Computed values

Experiment gives MgS (Fm-3m) a bulk modulus of 78.9 GPa (powder, high-pressure equation of state). With r2SCAN, we obtain for wurtzite MgS in P63mc a bulk modulus of 60 GPa.
Calculations on trigonal Cu4Mn13Al11Te32 in P3m1, #156 with r²SCAN+rVV10 yield a bulk modulus of 38 GPa.
Calculations on orthorhombic In3AsP2 in Imm2, #44 with r2SCAN yield a bulk modulus of 65 GPa.
Calculations on monoclinic ZnAl2TiN4 in Pc, #7 with r2SCAN yield a bulk modulus of 192 GPa.
Calculations on monoclinic AgP2 in P2_1/c, #14 with r²SCAN+rVV10 yield a bulk modulus of 78 GPa.
With r2SCAN, we obtain for monoclinic W2CoNi4 in C2/m, #12 a bulk modulus of 261 GPa.
With r²SCAN+U, we obtain for La2Cu2O5 in Pna21 a bulk modulus of 110 GPa.
Calculations on orthorhombic BaLa4O6 in Cmcm, #63 with r2SCAN yield a bulk modulus of 107 GPa.
With r2SCAN, we obtain for triclinic LiSiAsO5 in P-1, #2 a bulk modulus of 99 GPa.
With r²SCAN+rVV10, we obtain for orthorhombic ordered Bi2Se1.5S1.5 in Pmc2_1, #26 a bulk modulus of 36 GPa.
Calculations on monoclinic ordered GeTe0.75Se0.25 in Pm, #6 with r²SCAN+rVV10 yield a bulk modulus of 26 GPa.
Calculations on cubic TiRe2Al in Fm-3m, #225 with PBEsol yield a bulk modulus of 239 GPa.
Calculations on LaV3O9 in P21/m with r2SCAN yield a bulk modulus of 74 GPa.
With r2SCAN, we obtain for monoclinic Ba3Sr2Co2N4 in P2_1/c, #14 a bulk modulus of 48 GPa.
Calculations on YMn2H in C2/m with PBEsol yield a bulk modulus of 99 GPa.
Calculations on YGa2 in P6/mmm with r2SCAN yield a bulk modulus of 82 GPa.
Calculations on Mg3GaO2 in P63/mmc with r2SCAN yield a bulk modulus of 110 GPa.
With r²SCAN+rVV10, we obtain for tetragonal ScOI in I4/m, #87 a bulk modulus of 52 GPa.
Calculations on Na3Au5S4 in R-3m with r2SCAN yield a bulk modulus of 28 GPa.
Calculations on trigonal La5NdAl6O18 in P321, #150 with r2SCAN yield a bulk modulus of 202 GPa.
Calculations on monoclinic Pr2MgNiO6 in P2_1/m, #11 with r2SCAN yield a bulk modulus of 147 GPa.
Calculations on rhombohedral Sc8O7N in R-3m, #166 with r2SCAN yield a bulk modulus of 193 GPa.
With r2SCAN, we obtain for hexagonal HgIn2Se2 in P-6m2, #187 a bulk modulus of 16 GPa.
Calculations on cubic AcSb in Fm-3m, #225 with r²SCAN+rVV10 yield a bulk modulus of 54 GPa.
Calculations on tetragonal La3Ni2C2 in I-4m2, #119 with r2SCAN yield a bulk modulus of 62 GPa.
With r2SCAN, we obtain for monoclinic Mn5Fe3Si16 in Cm, #8 a bulk modulus of 170 GPa.
With r2SCAN, we obtain for monoclinic In3Se2S2 in C2/m, #12 a bulk modulus of 49 GPa.
Calculations on tetragonal CsCu2AsO4 in I-42d, #122 with r²SCAN+U yield a bulk modulus of 13 GPa.
With r²SCAN+rVV10, we obtain for orthorhombic BeSiN2 in Pna2_1, #33 a bulk modulus of 238 GPa.
Calculations on triclinic SrNi9 in P-1, #2 with r2SCAN yield a bulk modulus of 80 GPa.
Calculations on monoclinic Ag2Ni2Mn3FePd2(PO4)6 in C2, #5 with r²SCAN+U yield a bulk modulus of 128 GPa.
With r2SCAN, we obtain for trigonal MgCd2Sb2 in P-3m1, #164 a bulk modulus of 47 GPa.